DFT results

Compound & Space group & System & Method & Remark & Result & experiment \\
\hline
Al3P2As & #156 & (11-20) facet, 3.9 Å thick layer & HSE06@PBE & - & valence band maximum below the vacuum level 6.4 eV & - \\
GaAlP2 & #156 & (11-20) facet, 9.6 Å thick layer & r2SCAN & - & electron affinity (EA) 3.8 eV & - \\
PtNiGeSi & #11 & (010) facet, 3.5 Å thick layer & r2SCAN+rVV10 & doubtful & work function φ 4.7 eV & - \\
HgPbSTe & #160 & - & PBEsol & - & E_form -0.2 eV atom⁻¹ & - \\
GaAlB4N6 & #8 & lead on the aluminum site, 1/6 substitution & r2SCAN+rVV10 & - & total spin moment m_s of the cell 1 μ_B; maximum site-projected spin moment 0.217 μ_B & - \\
tetragonal silver indium sulfide & - & (110) facet, 8.2 Å thick layer & HSE06@PBE & - & calculated bandgap energy 2.2 eV & bulk AgInS2 (I-42d): band gap 1.87 eV (300 K) \\
ZrCo2 & Fd-3m & - & LDA & - & density of states within about 0.4 eV of the Fermi energy 1.183 states/eV per atom & - \\
FePt2Ni & #47 & - & PBEsol & - & E_form -0.2 eV atom⁻¹ & - \\